DFT results

[DFT-LDA] C₄HfNbSi₂ in P3m1, +1.5% [0001] uniaxial strain, lateral dimensions fixed: mean density of states in a window of roughly ±0.4 eV centred on EF = 0.269 states/eV per atom
[DFT (PBEsol)] Ru₂P (diruthenium phosphide) in Pnma, (001) biaxial strain, ε = -0.5%: longest center-to-vertex distance in the Ru coordination polyhedron = 2.463 Å, perpendicular strain ε⊥ along the (001) normal = 0.594 %
[WC] CoPd₃Si₈ in Cmmm: mean density of states in a window of roughly ±0.4 eV centred on EF = 0.272 states/eV per atom
[PET-OMat-S (machine-learned potential)] GeN₈Si₂Sn₃ in Pm, -1.5% [010] uniaxial strain: volume per atom = 13.7 Å³ per atom
[HSE06 hybrid DFT] ordered Ge₀.₅Si₂.₅N₄ in I4̄, -3% [110] uniaxial strain: calculated Eg (direct) = 5.373 eV
[MACE-MPA-0 (machine-learned potential)] Cu₄Ga₃InO₈ in P3̄m1: formation energy per atom = -1.39 eV/atom
[PET-OMat-S (machine-learned potential)] GaB4P5 in Cm, -1.2% biaxial strain in the (001) plane: strain-induced change in total energy = 3.403 meV atom⁻¹, mean in-plane stress σ∥ (positive = tensile) = -3.522 GPa
[DFT (PBEsol)] Al2GaBAs4 in P-42m, +2.4% biaxial strain in the (001) plane, other dimensions held: reciprocal of the direction-averaged inverse hole effective mass = 0.140 m₀, strain-induced change in total energy = 12.79 meV atom⁻¹, mean in-plane stress σ∥ (positive = tensile) = 4.001 GPa
[LAK] GeTe (germanium telluride), 2D slab: electron affinity χ = 3.32 eV
[r2SCAN meta-GGA] AlKO₆Ru₂ in Imm2: volume per atom = 10.8 Å³ per atom
[DFT (PBE)] Co₃Ta in R3̄m, +1.5% [0001] uniaxial strain: mean density of states in a window of roughly ±0.4 eV centred on EF = 1.140 states/eV per atom, strain-induced change in total energy = 3.074 meV atom⁻¹, uniaxial stress (tension positive) = 5.712 GPa
[DFT (PBE)] Al₆AsP₂Sb₃ in Cm, -0.8% [001] uniaxial strain: a-axis length = 7.214 Å, unit-cell edge length b = 12.54 Å, unit cell dimension c = 7.191 Å, density = 3.587 g cm⁻³, mean nearest-neighbour distance = 2.479 Å, distance from phosphorus to the closest atom in its first coordination shell = 2.389 Å
[SCAN] ordered Si₀.₅Sn₀.₅ in P3m1: mean density of states in a window of roughly ±0.4 eV centred on EF = 0.143 states/eV per atom
[r²SCANh] BiFeLa₂O₆ in R3̄ (remark: not the ground state): calculated bandgap = 2.00 eV
[DFT (PBE)] Bi₂Hg in P6/mmm (remark: without LO-TO splitting): highest-frequency Γ mode without LO–TO splitting = 82 cm-1
[DFT-LDA] SbAlP2 in R3m (remark: without LO-TO splitting): highest-frequency Γ mode without LO–TO splitting = 484 cm-1
[DFT (PBEsol)] HfSeTe, 2D slab: mean in-plane stiffness (2D Young's modulus) = 45.76 N/m
[DFT (PBEsol)] BaCo₂LaO₆ in P4/mmm, (001) biaxial strain, ε = -1%: perpendicular strain ε⊥ along the (001) normal = 1.252 %
[GLLB-SC] c-zirconium(IV) nitride in I4̄3d: reciprocal of the direction-averaged inverse hole effective mass = 0.650 m₀
[DFT (PBEsol)] ordered PbS₀.₂₅Se₀.₇₅ in I4/mmm: ΔE vs. P4/mmm order = 0.237 meV atom⁻¹
[r²SCAN+rVV10] titanium dioxide-II: calculated bandgap = 3.01 eV; vs experiment: TiO2 (Pbcn): band gap 3.18 eV (powder, nanostructure, valence-loss EELS and UV-VIS diffuse reflectance)
[SevenNet-l3i5 (machine-learned potential)] K₂O₃PbSn in C2, (001) biaxial strain, ε = -1%: volume per atom = 22.2 Å³ per atom
[DFT-LDA] half-Heusler FeSbTa: reciprocal of the direction-averaged inverse hole effective mass = 0.949 m₀, Voigt–Reuss–Hill shear modulus = 100.4 GPa, aggregate Young's modulus Y (VRH) = 259.6 GPa, C11 = 384.7 GPa, C12 = 122.0 GPa
[DFT (PBE)] PbZn2PSb in P4mm, at 1 GPa: mean density of states in a window of roughly ±0.2 eV centred on EF = 0.386 states/eV per atom
[PBE0@PBE] Ag₂NbO₆Ta in P4/mmm, in the K₂TaNbO₆ lattice: calculated bandgap = 4.06 eV
[DFT (PBEsol)] Hf2TiNbN4 in R3m: formation energy per atom = -1.77 eV/atom
[r2SCAN meta-GGA] B₃Ga₂N₃P₂ in Cm: formation energy per atom = -0.41 eV/atom
[DFT (PBE)] Ag in Fm-3m: mean density of states in a window of roughly ±0.2 eV centred on EF = 0.274 states/eV per atom, ⟨vF⟩ = 13.96 10⁵ m/s, Voigt–Reuss–Hill shear modulus = 27.51 GPa, aggregate Young's modulus Y (VRH) = 74.99 GPa, C11 = 110.8 GPa, C12 = 81.13 GPa; vs experiment: shear modulus 27 GPa, Young's modulus 82.7 GPa (fcc), C11 122 GPa (fcc), C12 90.7 GPa (single crystal)
[DFT (PBEsol)] CNb₂ in P3̄m1: B0 = 234 GPa
[PET-MAD-S 1.6 (machine-learned potential)] CuNbP2 in R-3m (remark: doubtful: it relaxed to a cell whose proportions differ from the given one's by over 8%): formation energy per atom = -0.26 eV/atom
[rigid-ion Morse (force field)] GeO₈Si₂Sn in P2/m, (001) biaxial strain, ε = +1.2%: volume per atom = 9.6 Å³ per atom
[r²SCAN+D3(BJ)] RuO4 in P-43n, at 2 GPa: reciprocal of the direction-averaged inverse hole effective mass = 3.315 m₀